crystal & space group & case & theory & remark & result & experiment \\
\hline
In₅AlAs₄Sb₂ & Pmm2 & +3.6% shear, axes [010] and [100] & MACE-MPA-0+D3(BJ) (machine-learned potential) & - & strain-induced change in total energy 1.309 meV/atom; shear stress 0.394 GPa & - \\
NiInSn & F4̄3m & - & r²SCAN & - & volume 20 Å³/atom & - \\
H₅AsCl₂ & Imm2 & - & LDA & - & volume 17 Å³/atom & - \\
Hf₂Mn & I4/mmm & - & HSE & - & DOS near E_F (about ±0.2 eV) 0.878 states/eV per atom; average electron speed at the Fermi level 3.221 10⁵ m/s; Voigt–Reuss–Hill shear modulus 73.13 GPa; isotropic Young's modulus in the Voigt–Reuss–Hill (VRH) scheme 184.6 GPa; C11 277.6 GPa; C12 59.48 GPa & - \\
Sn3VN & C2/m & - & PET-OMAD-S (machine-learned potential) & - & Voigt–Reuss–Hill shear modulus 18.78 GPa; isotropic Young's modulus in the Voigt–Reuss–Hill (VRH) scheme 51.49 GPa; Hill-averaged Poisson ratio 0.371; polycrystalline longitudinal sound velocity 3.681 km s⁻¹; polycrystalline shear wave velocity 1.668 km s⁻¹; Debye temperature derived from elastic moduli 203.9 K & - \\
TaSnTeS₂Se & Cm & - & r²SCAN & - & DOS near E_F (about ±0.4 eV) 0.316 states/eV per atom & - \\
ScAgLi2 & Fm-3m & - & r²SCAN & - & volume 17 Å³/atom & - \\
Ti₂Rh₂In & P4/mbm & - & r²SCAN & - & formation enthalpy -0.7 eV atom⁻¹ & - \\
BaPtIrSi₂ & I4̄m2 & - & SCAN+rVV10 & - & calculated VBM–CBM gap 0.0 eV & - \\
In₂AgAu₃Sn₃ & P3m1 & +4.5% shear, axes [112̄0] and [0001] & r2SCAN+SOC & doubtful & DOS near E_F (about ±0.2 eV) 0.299 states/eV per atom & - \\
C10H14O4Pt & P-1 & - & r2SCAN+D3(BJ) & - & volume 9 Å³/atom & volume 9.54 Å³/atom (200 K, diffraction) \\
MgInAsSe & R3m & - & r²SCAN & - & Debye temperature derived from elastic moduli 249.1 K & - \\